compound; symmetry; system; experiment; method; remark; result
hexagonal lanthanum iron gallium sulfide La₃FeGaS₇; P6₃; spins ferromagnetic; La3FeGaS7 (P63): a = 10.18, c = 6.022 Å (173 K, diffraction); DFT (PBEsol); doubtful: the run may have ended in a false, metastable or unconverged electronic or spin state; "a-axis lattice constant 9.739 angstrom; unit-cell edge length c 6.237 angstrom; density 4.970 g/cm3; ⟨d_NN⟩ 2.424 angstrom"
rhombohedral Pb₂SiC; R3m; -; -; WC; -; density of electronic states g(E) within roughly 0.2 eV on either side of the Fermi level 0.323 states/eV per atom
rhombohedral TiNb₂Ru₄Al intermetallic; R-3m; -2% biaxial strain in the (0001) plane; -; DFT (r2SCAN); -; strain component in the direction normal to (0001) 1.869 %
trigonal Fe₉Al₂Pt intermetallic; P-3m1; -; -; DFT (r2SCAN); -; mean atomic volume 12.6 Å³ per atom
cubic tantalum antimonide Ta₃Sb; Pm-3n; -; -; DFT (PBEsol); -; ΔE_f -0.16 eV/atom
tetragonal CoMn₃ intermetallic; P4/nmm; -; -; DFT (LDA); -; ΔE_f -0.01 eV/atom
C16H30Si2; P-1; at 1 GPa; -; DFT (LDA); doubtful; average electron effective mass 4.95 mₑ
hexagonal chromium vanadium tungsten nitride CrV₂WN₄; P-6m2; P-6m2 order with 9% unlike pairs; -; DFT (PBEsol); -; "density of electronic states g(E) within roughly 0.4 eV on either side of the Fermi level 0.493 states/eV per atom; energy relative to the P-6m2 ordering with 18% unlike pairs 11.49 meV atom⁻¹"
Si2H2Cl4; P21/c; -; -; PBEsol+D3(BJ); -; average electron effective mass 1.69 mₑ
trigonal Nb₂MoSe₄Te₂; P3m1; -1.5% uniaxial strain along [1-100], other dimensions held; -; r2SCAN+rVV10; -; "density of electronic states g(E) within roughly 0.2 eV on either side of the Fermi level 0.746 states/eV per atom; E_strain 2.708 meV atom⁻¹; σ (uniaxial, tension positive) -2.141 GPa"
tetragonal NiPd₂Co intermetallic; I4/mmm; -; -; DFT (LDA); -; "density of electronic states g(E) within roughly 0.2 eV on either side of the Fermi level 1.236 states/eV per atom; average band velocity magnitude at E_F 2.787 10⁵ m/s; spin polarization near the Fermi level -67.05 %; G_Hill 102.6 GPa; aggregate Young's modulus Y (VRH) 268.6 GPa; elastic constant C11 325.1 GPa"
rhombohedral GaSiP; R3m; -; -; OFR2; -; hole effective mass (harmonic mean over directions) 0.273 mₑ
tetragonal Hf₂FeIr₂NiAl₂; P-4m2; -; -; DFT (PBEsol); -; ΔE_f -0.76 eV/atom
trigonal lead magnesium sulfide PbMg₂S₃; P3m1; -; -; MACE-MPA-0 (machine-learned potential); without LO-TO splitting; top zone-centre optical mode 333 cm^-1
tetragonal MnSiAl₂; I4/mmm; -; -; MACE-MPA-0 (machine-learned potential); -; ΔE_f -0.16 eV/atom
cubic calcium molybdenum fluoride CaMoF₆; Fm-3m; -; -; DFT (PBEsol); -; mean atomic volume 18.4 Å³ per atom